Calculated properties

When ScInN2 (space group P4/mmm) is calculated with PET-MAD-S 1.6 (machine-learned potential), the heat of formation is -1.05 eV per atom.

When monoclinic HfNbO4 (space group C2/m, no. 12) is calculated with LAK (remark: doubtful: it includes the strain energy of another functional's geometry), the heat of formation is -3.24 eV per atom.

We ran PBE on HfZr2TiS8 (space group P-42m) and found that its heat of formation is -1.33 eV per atom.

We ran MACE-MPA-0+D3(BJ) (machine-learned potential) on rhombohedral KNbO3 (space group R3m) and found that its heat of formation is -2.66 eV per atom. In experiments on KNbO3 (orthorhombic perovskite, Amm2), the formation enthalpy is -1336 kJ/mol (powder, 298 K, oxide melt solution calorimetry with thermochemical cycle).

We ran PBEsol on tetragonal NiCu5 (space group P4/mmm, no. 123) and found that its heat of formation is 0.01 eV per atom.

When cubic Ag2HgBi (space group F-43m, no. 216) is calculated with PBE+D3(BJ), the heat of formation is 0.22 eV per atom.

When Hf2VSe3Te3 (space group P3m1) is calculated with PBE (remark: doubtful: it includes the strain energy of another functional's geometry), the heat of formation is -0.84 eV per atom.

When rhombohedral Sc2LaAlO6 (space group R3, no. 146) is calculated with SevenNet-0 (machine-learned potential), the heat of formation is -3.38 eV per atom.